DFT results

crystal; symmetry; case; functional; remark; result; lab value
HfZr2Pt4Sb4; I-42m, tetragonal; -; HSE06; -; "lattice constant a 6.337 Å; lattice constant c 12.48 Å; density 10.79 g/cm³; mean distance to the nearest neighbour 2.693 Å"; -
Sr2InBi5; Cmmm; -; r2SCAN; -; "lattice constant a 9.735 Å; lattice constant b 10.27 Å; lattice constant c 5.075 Å; density 8.742 g/cm³; mean distance to the nearest neighbour 3.490 Å; shortest distance from Sr to its first shell of neighbours 3.517 Å"; -
Fe2Mg2OTe3; P-4m2, tetragonal; spins parallel; PBEsol; -; "lattice constant a 4.000 Å; lattice constant c 11.07 Å; density 5.241 g/cm³; mean distance to the nearest neighbour 2.351 Å"; -
orthorhombic MgSiN2; Pna21, orthorhombic; at 2 GPa; HSE06; -; "lattice constant a 5.244 Å; lattice constant b 6.425 Å; lattice constant c 4.959 Å; density 3.196 g/cm³; mean distance to the nearest neighbour 1.814 Å; shortest distance from Mg to its first shell of neighbours 2.057 Å"; "MgSiN2 (Pna21): a = 5.282, b = 6.459, c = 4.986 Å (293 K, powder XRD, on the paper's own axes); MgSiN2 (Pna21) at ambient pressure: density 3.12 g/cm³ (X-ray density, X-ray powder diffraction)"
In4SeS; R-3m; -; PBEsol; -; "lattice constant a 3.934 Å; lattice constant c 68.08 Å; density 6.225 g/cm³; mean distance to the nearest neighbour 2.837 Å"; -
ordered Al0.5Ga0.5NbO4; Cm, monoclinic; +1% uniaxial strain along [001]; r2SCAN; -; "lattice constant a 12.29 Å; lattice constant b 3.777 Å; lattice constant c 6.622 Å; density 4.667 g/cm³; mean distance to the nearest neighbour 1.875 Å; shortest distance from O to its first shell of neighbours 1.796 Å"; -
Pt2S3; R-3m, rhombohedral; at 3 GPa; r²SCAN+D3(BJ); -; "lattice constant a 3.558 Å; lattice constant c 46.35 Å; density 9.537 g/cm³; mean distance to the nearest neighbour 2.347 Å; shortest distance from S to its first shell of neighbours 2.299 Å; longest distance from S to its first shell of neighbours 2.386 Å"; -
S; P21/c, monoclinic; -; r²SCAN+D3(BJ); -; "lattice constant a 9.716 Å; lattice constant b 7.702 Å; lattice constant c 9.319 Å; density 2.188 g/cm³; mean distance to the nearest neighbour 2.002 Å; β of the conventional cell 102.4 °"; a = 9.68, b = 7.641, c = 9.409 Å (163 K, X-ray structure analysis, on the paper's own axes), density 2 g/cm³ (monoclinic, 298 K)
AgMnSe2; R3m, rhombohedral; -; PBEsol; -; "lattice constant a 3.677 Å; lattice constant c 20.88 Å; density 6.537 g/cm³; mean distance to the nearest neighbour 2.517 Å"; -
MgZnHfO4; Imma, orthorhombic; -; r2SCAN; -; "lattice constant a 5.993 Å; lattice constant b 6.251 Å; lattice constant c 8.635 Å; density 6.821 g/cm³; mean distance to the nearest neighbour 2.026 Å"; -
Sc3Ni; Cmcm, orthorhombic; -; r2SCAN; -; "lattice constant a 3.326 Å; lattice constant b 11.18 Å; lattice constant c 8.961 Å; density 3.860 g/cm³; mean distance to the nearest neighbour 2.602 Å; shortest distance from Sc to its first shell of neighbours 2.579 Å"; -
Ca4Se3; R-3m, rhombohedral; -; r2SCAN; -; "lattice constant a 4.159 Å; lattice constant c 40.82 Å; density 3.236 g/cm³; mean distance to the nearest neighbour 2.956 Å; shortest distance from Se to its first shell of neighbours 2.954 Å; longest distance from Se to its first shell of neighbours 2.966 Å"; -
Cu2ZnGeTe4; Ama2, orthorhombic; -; r2SCAN; -; "lattice constant a 8.528 Å; lattice constant b 8.531 Å; lattice constant c 11.97 Å; density 5.917 g/cm³; mean distance to the nearest neighbour 2.577 Å; shortest distance from Zn to its first shell of neighbours 2.622 Å"; Cu2ZnGeTe4 (stannite, I-42m): density 6.067 g/cm³ (300 K, X-ray)
Mn23B2C4; Imm2; -; PBE; -; "lattice constant a 7.352 Å; lattice constant b 10.44 Å; lattice constant c 7.354 Å"; -
Pd5Ge; C2/m, monoclinic; -; r2SCAN; -; "lattice constant a 5.545 Å; lattice constant b 7.730 Å; lattice constant c 8.477 Å; density 11.16 g/cm³; mean distance to the nearest neighbour 2.504 Å; β of the conventional cell 98.07 °"; -
Te; R-3; -; HSE06; -; "lattice constant a 12.27 Å; lattice constant c 5.275 Å; density 5.542 g/cm³; mean distance to the nearest neighbour 2.780 Å; shortest distance from Te to its first shell of neighbours 2.780 Å; longest distance from Te to its first shell of neighbours 3.681 Å"; Te (hexagonal (trigonal symmetry), P3121): density 6.24 g/cm³ (298 K)
BaMg2Pd; Cmcm; -; r2SCAN; -; "lattice constant a 4.496 Å; lattice constant b 11.87 Å; lattice constant c 8.190 Å; density 4.443 g/cm³; mean distance to the nearest neighbour 2.891 Å"; a = 4.446, b = 11.747, c = 8.276 Å (single crystal, single-crystal X-ray diffraction, on the paper's own axes)
Ge4Sn2S3Te3; P3m1, trigonal; -; r2SCAN; -; "lattice constant a 4.070 Å; lattice constant c 21.75 Å; density 5.360 g/cm³; mean distance to the nearest neighbour 2.739 Å"; -
NbPt8; I4/mmm; -; r2SCAN; -; "lattice constant a 8.411 Å; lattice constant c 3.934 Å; density 19.73 g/cm³; mean distance to the nearest neighbour 2.753 Å"; -
BaLa2O2; I4/mmm, tetragonal; +3% biaxial strain in the (110) plane; r2SCAN; -; "lattice constant a 4.229 Å; lattice constant c 20.43 Å; density 4.069 g/cm³; mean distance to the nearest neighbour 2.764 Å; shortest distance from Ba to its first shell of neighbours 4.229 Å; longest distance from Ba to its first shell of neighbours 4.229 Å"; -
ordered Ge2.5Si2.5C; Cm, monoclinic; -; r2SCAN; -; "lattice constant a 19.10 Å; lattice constant b 3.638 Å; lattice constant c 6.431 Å; density 4.150 g/cm³; mean distance to the nearest neighbour 2.144 Å; β of the conventional cell 109.2 °"; -
BiSb3S3Te3; Pm; -; r²SCAN+D3(BJ); -; "lattice constant a 7.194 Å; lattice constant b 4.131 Å; lattice constant c 10.34 Å; density 5.861 g/cm³; mean distance to the nearest neighbour 2.724 Å; β of the conventional cell 103.8 °"; -
Pb3CdSnTe5; R3m, rhombohedral; +1.6% biaxial strain in the (0001) plane; r2SCAN; -; "lattice constant a 4.607 Å; lattice constant c 54.58 Å; density 7.404 g/cm³; mean distance to the nearest neighbour 3.199 Å; shortest distance from Cd to its first shell of neighbours 3.111 Å; longest distance from Cd to its first shell of neighbours 3.113 Å"; -
TaPt3Se8; C2/m, monoclinic; -; r²SCAN+D3(BJ); -; "lattice constant a 23.62 Å; lattice constant b 3.675 Å; lattice constant c 6.365 Å; density 8.727 g/cm³; mean distance to the nearest neighbour 2.527 Å; β of the conventional cell 105.6 °"; -
Mg4GaPb; P4/mmm; -; r2SCAN; -; "lattice constant a 4.671 Å; lattice constant c 6.706 Å; density 4.246 g/cm³; mean distance to the nearest neighbour 2.832 Å"; -
SrNi2P2; I4/mmm, tetragonal; +2.4% biaxial strain in the (110) plane; r2SCAN; -; "lattice constant a 3.893 Å; lattice constant c 11.40 Å; density 5.139 g/cm³; mean distance to the nearest neighbour 2.430 Å; shortest distance from P to its first shell of neighbours 2.235 Å; longest distance from P to its first shell of neighbours 2.235 Å"; -
Au2Cu; Fmmm; I4mm order; r2SCAN; doubtful: two programs disagree under PBEsol; "lattice constant a 4.052 Å; lattice constant b 4.056 Å"; -
Sc2GeO4; R-3m, rhombohedral; at 4.5 GPa; r2SCAN; -; "lattice constant a 3.214 Å; lattice constant c 28.82 Å; density 4.376 g/cm³; mean distance to the nearest neighbour 2.138 Å; shortest distance from O to its first shell of neighbours 1.995 Å; longest distance from O to its first shell of neighbours 2.351 Å"; -
ordered Mg0.4Zn0.6S0.2Se0.8; R3m, rhombohedral; -; r2SCAN; -; "lattice constant a 4.033 Å; lattice constant c 49.77 Å; density 4.211 g/cm³; mean distance to the nearest neighbour 2.446 Å; shortest distance from Zn to its first shell of neighbours 2.333 Å; longest distance from Zn to its first shell of neighbours 2.470 Å"; -
N; P21, monoclinic; at 4 GPa; r²SCAN+D3(BJ); -; "lattice constant a 3.110 Å; lattice constant b 5.950 Å; lattice constant c 3.437 Å; density 1.637 g/cm³"; N2 (solid) at ambient pressure: density 1035 kg/m³, or 1.035 g/cm³
TiZrTaSe6; P3m1; -; r²SCAN+rVV10; -; "lattice constant a 3.609 Å; lattice constant c 18.48 Å; density 6.321 g/cm³; mean distance to the nearest neighbour 2.612 Å; shortest distance from Ta to its first shell of neighbours 2.616 Å; longest distance from Ta to its first shell of neighbours 2.617 Å"; -
Ti2P; Pnma, orthorhombic; -; r2SCAN; -; "lattice constant a 6.466 Å; lattice constant b 3.435 Å; lattice constant c 7.958 Å; density 4.762 g/cm³; mean distance to the nearest neighbour 2.487 Å"; Ti2P (phase not stated): density 4.67 g/cm³ (X-ray)